LiSi [I41/a] | r2SCAN | atomic volume 15.6 A^3/atom [measured: volume = 15.70 Å³/atom (293 K, diffraction)]
MgGaF3 [R3m] | r2SCAN+rVV10 | heat of formation -2.92 eV per atom
trigonal Cd₂GaAsS₂ [P3m1], (011̄3) slab | r2SCAN+rVV10 | surface energy 0.71 J m-2
hexagonal Sc₃Ni₂In₃ [P6̄2m], (101̄0) slab, spin polarisation off | r2SCAN | surface energy 1.28 J m-2